1. Ta2Co (I4/mcm), (101) surface, 3.9 Å film: revPBE work function 3.55 eV
2. In4AlGaP2As4 (P1, no. 1): r2SCAN hole mass (harmonic mean over directions) 0.135 m_e, energy of mixing from In2GaPAs2 and In2AlPAs2 in the Cm structure 0.427 meV/atom
3. Ga2AlN3 (P3m1, no. 156), C-for-N substitution (C_N) (next to 4 Ga), biaxially strained by +4.5% in the (0001) plane ({111} in cubic notation), substituted fraction 1/12: PBE (remark: doubtful: the moment doesn't fit the electron count, so bands are partly filled on this k-mesh) net spin moment of the cell 0.516 μB, largest spin moment on one atom 0.077 μB
4. arsenic telluride (C2/m, no. 12), I-for-Te substitution (I_Te) (site 2 of 3), 1-in-18 replacement: PBE+D3(BJ) lattice constant a 14.12 Å, lattice constant b 3.992 Å, lattice constant c 9.852 Å, mean distance from the doped site to its 5 nearest neighbours 3.159 Å, change in volume per atom 0.610 %
5. Pt2Mo-type VNi2 (Immm, no. 71), (001) surface, d_slab = 7.5 Å: r2SCAN density of states within about 0.2 eV of the Fermi level 1.369 states/eV per atom
6. Ni2In3 (P-3m1), neutral B interstitial, 30-atom cell: r2SCAN density of states within about 0.4 eV of the Fermi level 0.286 states/eV per atom
7. RbLuO2 (R-3m, no. 166): r2SCAN lattice constant a 3.410 Å, lattice constant c 19.48 Å [lab value: a = 3.4, c = 19.15 Å (diffraction)]
8. hafnium titanate, (100)-cut slab, thickness ≈ 8 Å: HSE06 ionization potential 7.90 eV
9. In2AlGaO6 (R3, no. 146): PBE+D3 calculated band gap 1.97 eV
10. 4H-SiC (P63mc), B substituting for C (site 2 of 2), 1 in 16: PBEsol lattice constant a 3.086 Å, lattice constant c 10.16 Å, mean distance from the doped site to its 4 nearest neighbours 1.945 Å, change in volume per atom 1.359 %
11. YScGaN3 (P3m1, no. 156), Zn-for-Ga substitution (Zn_Ga), 1-in-4 replacement: PBEsol substitution energy 1.55 eV
12. NbSiC2 (P63mc, no. 186): PET-OMAD-S (machine-learned potential) formation energy 0.11 eV/atom
13. manganese bismuth, (10-10)-cut slab, about 11 Å thick, with phosphorus in place of the outermost bismuth: PBE work function 4.58 eV
14. ScInAl2O6 (Cm): MACE-MPA-0 (machine-learned potential) highest zone-centre vibration of the computed cell 712.5 cm⁻¹
15. B2 ruthenium monosilicide, neutral missing Si atom (v_Si), 32-atom supercell, Ru-rich conditions: PBEsol formation energy 0.20 eV
16. NbV (Cmmm, no. 65), (100) surface, d_slab = 4.8 Å: PBE work function 3.60 eV